DFT results

LuCo3B2 [P6/mmm]
functional: vdW-DF3-opt2
lattice constant a: 4.908 Å
lattice constant c: 3.007 Å
measured: a = 4.959, c = 3.035 Å (diffraction)

CdCeCsSe₃ [Cmcm]
functional: r2SCAN+D4
lattice constant a: 4.410 Å
lattice constant b: 15.875 Å
lattice constant c: 11.465 Å
measured: a = 4.388, b = 15.758, c = 11.424 Å (153 K, diffraction, on the paper's own axes)

HgCr2S4 [Fd-3m]
functional: DFT (LDA)
lattice constant a: 10.029 Å
measured: a = 10.273 Å (spinel, 298 K)

CoLaGe₃ [I4mm]
functional: revPBE
lattice constant a: 4.390 Å
lattice constant c: 9.996 Å
measured: a = 4.351, c = 9.872 Å (tetragonal BaNiSn3 type, 300 K, powder X-ray diffraction)

type-II clathrate Na₃Si₁₇
functional: LAK
lattice constant a: 14.738 Å
measured: a = 14.717 Å (single crystal, X-ray diffraction from)

cubic perovskite CoKF₃
functional: rev-vdW-DF2
lattice constant a: 4.067 Å
measured: a = 4.08 Å (perovskite, cubic perovskite cell)

Ta [Im-3m]
functional: vdW-DF2
lattice constant a: 3.377 Å
measured: a = 3.298 Å (bcc, 298 K, X-ray diffraction)

full-Heusler SnTiNi₂
functional: HSE06+D3
lattice constant a: 5.959 Å
measured: a = 6.095 Å (full-Heusler cubic, powder)

Ba4Ge3S9Cl2 [P63]
functional: DFT-PBE
lattice constant a: 9.991 Å
lattice constant c: 12.224 Å
measured: a = 9.82, c = 12.054 Å (293 K, diffraction)

C15 NbCo2 [Fd-3m]
functional: DFT-r2SCAN
lattice constant a: 6.778 Å
measured: a = 6.773 Å (C15, 298 K)

RbTi₂P₃O₁₂ [R3̄c]
functional: BEEF-vdW
lattice constant a: 8.417 Å
lattice constant c: 23.908 Å
measured: a = 8.35, c = 23.43 Å (rhombohedral)

Si₂ON₂ [Cmc2₁]
functional: MS2
lattice constant a: 8.884 Å
lattice constant b: 5.496 Å
lattice constant c: 4.849 Å
measured: a = 8.872, b = 5.492, c = 4.849 Å (diffraction, on the paper's own axes)

columbite Nb₂CoO₆
functional: r2SCAN+rVV10
lattice constant a: 14.064 Å
lattice constant b: 5.700 Å
lattice constant c: 5.019 Å
measured: a = 14.134, b = 5.702, c = 5.038 Å (orthorhombic columbite, 2.5 K, Pbcn setting, diffraction, on the paper's own axes)

cubic Laves phase Al₂Ca
functional: DFT-PBEsol
lattice constant a: 7.942 Å
measured: a = 8.02 Å (C15 Laves)

calcite CaCO₃
functional: vdW-DF-cx
lattice constant a: 5.008 Å
lattice constant c: 16.889 Å
measured: a = 4.989, c = 17.044 Å (calcite, powder, 300 K, energy-dispersive XRD)

B2 YIr [Pm-3m]
functional: DFT-r2SCAN
lattice constant a: 3.418 Å
measured: a = 3.4 Å